First-principles data

At the optB86b-vdW+SOC level, Ti6AlSnC2 [Fm-3m] shows a near-Fermi-level density of states (DOS, window half-width ≈ 0.2 eV) of 0.736 states/eV per atom. At the GGA-PBEsol level, Fe2N [P-3m1] shows a near-Fermi-level density of states (DOS, window half-width ≈ 0.2 eV) of 1.084 states/eV per atom, a Fermi-surface average of v_F of 2.523 10⁵ m/s, a spin polarization near the Fermi level of -48.95 %, a max. atomic spin moment m_s of 1.653 μB and a total energy with respect to the P-31m structure of 138.9 meV per atom. As measured, Fe2N (Pbcn) has an ordered moment of 0.06 μB (for Fe, average moment per Fe).